First-principles data

| Compound | Symmetry | System | Method | Remark | Result | experiment |
|---|---|---|---|---|---|---|
| Fe2P2N3Br3 | P1 | - | PBEsol+SOC | - | net spin moment 0.00 μB/atom | - |
| cubic Ti5Rh3 | Im-3m, No. 229 | - | PET-OMat-S (machine-learned potential) | - | cell volume per atom 15.2 Å^3/atom | - |
| orthorhombic Th4N2Sb2SO | C222, No. 21 | - | DFT (r2SCAN) | - | ΔHf -1.99 eV per atom | - |
| trigonal Ba2SrAl2SnO9 | P-3m1, No. 164 | - | DFT (PBEsol) | - | electronic density of states near the Fermi level (within about 0.4 eV) 0.708 states/eV per atom | - |
| IrPd7 | Fm-3m | - | DFT (r2SCAN) | - | compression modulus 209 GPa | - |
| SrMgO4 | C2 | +1.5% biaxial strain in the (100) plane, other dimensions held | DFT (PBEsol) | - | average electron effective mass 1.27 m_0 | - |
| Ge | Ia-3 | - | PET-MAD-S 1.6 (machine-learned potential) | - | cell volume per atom 21.2 Å^3/atom | Ge (Fd-3m): volume 22.63 Å³/atom (298 K, diffraction) |
| monoclinic Ag7AuIn2Sb | Cm, No. 8 | - | MACE-MPA-0 (machine-learned potential) | - | cell volume per atom 19.5 Å^3/atom | - |
| rhombohedral SrLa2SnO6 | R-3, No. 148 | - | DFT (PBEsol) | without LO-TO splitting | highest optical phonon frequency at Γ 604 1/cm | - |
| orthorhombic V2Cu3Ni3 | Pmmm, No. 47 | - | DFT (PBEsol) | - | computed energy band gap 0.00 eV | - |
| tetragonal Ba2FeTaO6 | P4/mmm, No. 123 | biaxially strained by +0.8% in the (001) plane | DFT (PBEsol) | not the ground state | electronic density of states near the Fermi level (within about 0.2 eV) 0.250 states/eV per atom; spin polarization ratio near the Fermi energy -48.53 %; maximum atom-resolved spin moment 3.356 Bohr magnetons; E_strain 1.566 meV per atom; mean in-plane stress σ∥ (positive = tensile) 2.592 GPa | - |
| cubic Hf4Ta4MnRu7 | P-43m, No. 215 | - | AM05 | - | electronic density of states near the Fermi level (within about 0.4 eV) 0.823 states/eV per atom | - |
| tetragonal TaPt6Ga | P4/mmm, No. 123 | - | optB88-vdW | - | ΔHf -0.59 eV per atom | - |
| rhombohedral BaCa2Al2Ga2 | R-3m, No. 166 | - | SCAN+rVV10 | - | electronic density of states near the Fermi level (within about 0.2 eV) 0.493 states/eV per atom | - |
| monoclinic YTaO4 | P2_1, No. 4 | - | HSE06@PBE | - | computed smallest direct gap 5.247 eV | YTaO4 (C2/c): band gap 5.0 eV (transmittance) |
| orthorhombic Sr2ZrPbO6 | Pmna, No. 53 | - | TM | - | average electron effective mass 0.41 m_0 | - |
| monoclinic C8H4N2 | P2_1/c, No. 14 | 4.5 GPa | r²SCAN+D3(BJ) | - | average electron effective mass 1.10 m_0 | - |
| VTiNbS6 | Cm | -0.75% uniaxial strain along [010] | rev-vdW-DF2 | - | cell volume per atom 18.3 Å^3/atom | - |
| orthorhombic MnTe2 | Cmce, No. 64 | - | DFT (LDA) | - | ΔHf -0.11 eV per atom | MnTe2 (Pa-3): formation enthalpy -125.6 kJ/mol |
| orthorhombic C2N2Se | Pbca, No. 61 | in the unit cell of C2N2S | rVV10 | - | hole effective mass (harmonic mean over directions) 1.734 m_0 | - |
| tetragonal Co2ZnGa | I4/mmm, No. 139 | - | DFT (PBEsol) | - | mass per unit volume 8.895 g/cm^3; average nearest-neighbor distance ⟨dNN⟩ 2.471 Å; cell parameter a 3.496 Å; lattice parameter c 15.46 Å; average of the 12 shortest interatomic distances from the Co site 2.530 Å | - |
| tetragonal CO2 | P4_2/mnm, No. 136 | - | mBEEF | - | computed smallest direct gap 7.497 eV | - |
| HfSn2PtS8 | P3m1 | +2.4% biaxial strain in the (0001) plane | r²SCAN+rVV10 | - | onset of the high-absorption region (α ≥ 10/μm) 1.983 eV; reflectance R at λ = 589 nm 34.20 %; refractive index at a wavelength of 589 nm 3.672; extinction coefficient at 589 nm 0.704; refractive index at a wavelength of 193 nm 2.288; extinction coefficient at 193 nm 1.836 | - |
| A15 Mo3Pt | Pm-3n | +1% biaxial strain in the (001) plane | DFT (PBEsol) | - | cell volume per atom 15.4 Å^3/atom | unstrained Mo3Pt (Pm-3n): volume 15.50 Å³/atom (diffraction) |
| cubic HfPdNiGa | F-43m, No. 216 | - | WC | - | computed energy band gap 0.00 eV | - |
| tetragonal Co4Pt5Cu | P4/mmm, No. 123 | biaxially strained by +1% in the (001) plane | GAM | - | net spin moment 1.02 μB/atom | - |
| orthorhombic MnCo2Pd5 | Cmmm, No. 65 | - | DFT (PBEsol) | - | mass per unit volume 10.82 g/cm^3; average nearest-neighbor distance ⟨dNN⟩ 2.664 Å; cell parameter a 5.351 Å; unit cell dimension b 7.522 Å; lattice parameter c 5.375 Å; average of the 12 shortest interatomic distances from the Pd site 2.675 Å | - |
| In3PAsSb | Pm | -1% biaxial strain in the (001) plane | DFT (PBEsol) | - | cell volume per atom 28.8 Å^3/atom | - |
| rhombohedral ScSbSeTe2 | R3m, No. 160 | - | vdW-DF-cx | - | average electron effective mass 1.12 m_0 | - |
| ZrV3 | P4/nmm | - | HISS+SOC | doubtful: it relaxed to a cell whose proportions differ from the given one's by over 8% | computed energy band gap 0.00 eV | - |
| ScAgHfS4 | Imma | -3% uniaxial strain along [010] | PET-OMAD-S (machine-learned potential) | - | E_strain 3.711 meV per atom; σ_uniaxial (tensile > 0) -1.898 GPa | - |
| spinel CdAl2O4 | - | 4 GPa | hybrid DFT (HSE06) | - | cell parameter a 8.328 Å; mass per unit volume 5.298 g/cm^3; average nearest-neighbor distance ⟨dNN⟩ 1.952 Å; average of the 6 shortest interatomic distances from the Al site 1.928 Å | - |